{"formula": "Ti2ZrNi", "sg": "P4/mmm", "xc": "DFT-PBEsol", "density [g/cm³]": 6.353, "mean distance to the nearest neighbour [Å]": 2.683, "lattice constant a [Å]": 3.035, "lattice constant c [Å]": 6.970, "mean distance from the Zr site to its 14 nearest neighbours [Å]": 3.054}
{"formula": "GeS2", "sg": "No. 72", "case": "keeping the SiS2 lattice", "xc": "HSE06+D3", "lowest optical phonon at the zone centre (negative if imaginary) [cm⁻¹]": 73.89}
{"formula": "SnCdTe2", "sg": "No. 156", "xc": "rVV10", "remark": "without LO-TO splitting", "top optical phonon [cm-1]": 161}
{"formula": "Sn4PN7", "sg": "No. 146", "xc": "PET-OMAD-S (machine-learned potential)", "energy of formation [eV/atom]": 0.30}
{"formula": "L12 PdCu3", "xc": "mBEEF", "density of states within about 0.2 eV of the Fermi level [states/eV per atom]": 0.373, "mean Fermi velocity [10⁵ m/s]": 7.123}
{"formula": "SrPtGe3", "sg": "I4mm", "case": "at 5 GPa", "xc": "DFT-PBEsol", "density of states within about 0.2 eV of the Fermi level [states/eV per atom]": 0.309}
{"formula": "BaCdH2O2At2", "sg": "No. 8", "xc": "r²SCAN+rVV10", "mean electron mass [m_e]": 0.31}
{"formula": "PdIrGe", "sg": "No. 129", "xc": "MS-PBEl", "energy of formation [eV/atom]": -0.27}
{"formula": "Ca2Mg3Cu", "sg": "No. 166", "xc": "PET-OMAD-S (machine-learned potential)", "bulk modulus [GPa]": 34}
{"formula": "In4GaAs3Sb2", "sg": "No. 160", "case": "under 6 GPa", "xc": "DFT-PBEsol", "volume [Å³/atom]": 26.9}
{"formula": "KIrO2", "sg": "P63/mmc", "xc": "DFT-PBEsol", "lowest optical phonon at the zone centre (negative if imaginary) [cm⁻¹]": 51.03, "mean lattice thermal conductivity at 300 K [W/(m K)]": 46.29, "lattice thermal conductivity across the c axis at 300 K [W/(m K)]": 66.96, "lattice thermal conductivity along the c axis at 300 K [W/(m K)]": 4.939, "mean lattice thermal conductivity at 300 K with a single isotope of each element [W/(m K)]": 49.28, "mean electronic relative permittivity": 6.280}
{"formula": "SrTiO3", "sg": "No. 161", "xc": "DFT-PBEsol", "energy of formation [eV/atom]": -3.26, "measured": "SrTiO3 (perovskite, Pm-3m): formation enthalpy = -397 kcal/mol (298 K)"}
{"formula": "CdZn3O4", "sg": "No. 115", "xc": "BLYP", "bulk modulus [GPa]": 116}
{"formula": "AuSiAs", "sg": "R3m", "case": "+3% uniaxial strain along [11-20], other dimensions held", "xc": "DFT-PBEsol", "remark": "doubtful", "mean electronic relative permittivity": 13.12, "long-wavelength refractive index (mean over directions)": 3.623}
{"formula": "VMo3S2Se6", "sg": "No. 156", "xc": "MS-PBEl", "remark": "doubtful: it includes the strain energy of another functional's geometry", "energy of formation [eV/atom]": -0.67}
{"formula": "MnTiNbAu", "sg": "P4mm", "xc": "DFT (r2SCAN)", "density of states within about 0.2 eV of the Fermi level [states/eV per atom]": 0.697, "mean Fermi velocity [10⁵ m/s]": 3.585, "spin polarisation near the Fermi level [%]": -29.98, "largest spin moment on one atom [μB]": 3.644}
{"formula": "B19 WIr", "case": "-0.75% (010) biaxial strain", "xc": "SevenNet-0 (machine-learned potential)", "remark": "without LO-TO splitting", "top optical phonon [cm-1]": 160}
{"formula": "Li2ZnBr3Cl", "sg": "No. 8", "xc": "hybrid DFT (HSE06)", "remark": "doubtful: it includes the strain energy of another functional's geometry", "energy of mixing from Li2ZnBr4 and Li2ZnCl4 in the P-42m structure [meV/atom]": 1.513}
{"formula": "V4Ir6AlIn", "sg": "I4/mmm", "xc": "hybrid DFT (HSE06)", "energy of formation [eV/atom]": -0.58}
{"formula": "Ca4SSe3", "sg": "No. 123", "xc": "DFT-PBEsol", "elastic constant C33 [GPa]": 122.9, "elastic constant C44 [GPa]": 28.44, "Poisson's ratio (Hill average)": 0.226, "longitudinal speed of sound in a polycrystal [km/s]": 5.318, "transverse speed of sound in a polycrystal [km/s]": 3.164, "elastic Debye temperature [K]": 358.4}
{"formula": "LiZnP", "sg": "No. 216", "case": "under 3 GPa", "xc": "DFT-PBEsol", "calculated band gap [eV]": 1.07, "measured": "LiZnP (F-43m) at ambient pressure: band gap = 2.04 eV (optical measurement at room temperature)"}
{"formula": "ZrRhPdAu", "sg": "Pmmm", "xc": "hybrid DFT (HSE06)", "density of states within about 0.2 eV of the Fermi level [states/eV per atom]": 0.127, "shear modulus (Hill average) [GPa]": 91.08, "Young's modulus (Hill average) [GPa]": 236.8, "Poisson's ratio (Hill average)": 0.300, "longitudinal speed of sound in a polycrystal [km/s]": 4.993, "transverse speed of sound in a polycrystal [km/s]": 2.669}
{"formula": "YScAgIn", "sg": "No. 216", "xc": "MGGAC", "calculated band gap [eV]": 0.00}
{"formula": "WPd3", "sg": "No. 139", "case": "uniaxially strained by +1% along [110]", "xc": "SCAN", "density of states within about 0.2 eV of the Fermi level [states/eV per atom]": 0.601, "mean Fermi velocity [10⁵ m/s]": 4.287}
{"formula": "LaRuNi", "sg": "No. 74", "xc": "PET-OMat-S (machine-learned potential)", "volume [Å³/atom]": 17.8}
{"formula": "Zr2PbGeS6Se2", "sg": "No. 8", "xc": "PET-OMat-S+D3(BJ) (machine-learned potential)", "lowest optical phonon at the zone centre (negative if imaginary) [cm⁻¹]": 31.37}
{"formula": "Zr3Hf2TiGe2Si", "sg": "No. 38", "xc": "DFT (LDA)", "calculated band gap [eV]": 0.00}
{"formula": "GaAlB2P4", "sg": "No. 38", "xc": "HSEsol", "calculated band gap [eV]": 1.38}
{"formula": "MnCo2Ga3", "sg": "No. 123", "xc": "PBEsol+SOC", "density of states within about 0.2 eV of the Fermi level [states/eV per atom]": 0.454, "largest spin moment on one atom [μB]": 2.628, "largest orbital moment on one atom, in size [μB]": 0.013}
{"formula": "SrZrO3", "sg": "R-3c", "xc": "MACE-MPA-0 (machine-learned potential)", "energy of formation [eV/atom]": -3.40, "measured": "SrZrO3 (Pnma): formation enthalpy = -1767.3 kJ/mol (298 K)"}
{"formula": "RbCd4P2As", "sg": "R-3m", "xc": "DFT (r2SCAN)", "volume [Å³/atom]": 26.0}
{"formula": "BaGaPO", "sg": "No. 156", "xc": "PBEsol+D3(BJ)", "volume [Å³/atom]": 21.1}